First-principles data

GaRuMg in No. 107 was studied in HISS, where its computed energy gap equals 0.00 eV.

Ag2HgSiSTe3 in Cm was studied in B3LYP, where its average volume per atom equals 32.1 Å3/atom.

Within DFT (PBEsol), AlAuCa in No. 129 is found to have an E_f of -0.67 eV atom⁻¹.

In experiments on Se (P3121), the volume is 27.26 Å³/atom (diffraction). Within r²SCAN+rVV10, trigonal Se in P3121 is found to have an average volume per atom of 26.8 Å3/atom.

Al2CuSi in No. 194 was studied in SevenNet-l3i5 (machine-learned potential) (remark: doubtful: it relaxed to a cell whose proportions differ from the given one's by over 8%; without LO-TO splitting), where its top zone-centre optical mode equals 356 cm^-1.

Within DFT (PBEsol), Sn5SiN8 in No. 6 (remark: doubtful: the cell and its end members may not have kept one structure) is found to have a mixing energy relative to Si3N4 and Sn3N4 in the P63/m structure of 67.19 meV per atom.

Within DFT (PBEsol), In3GaSb4 in Pm is found to have an average volume per atom of 33.0 Å3/atom.

Within DD-RSH-CAM, ZnCa2O3 in No. 164 is found to have a computed energy gap of 6.17 eV.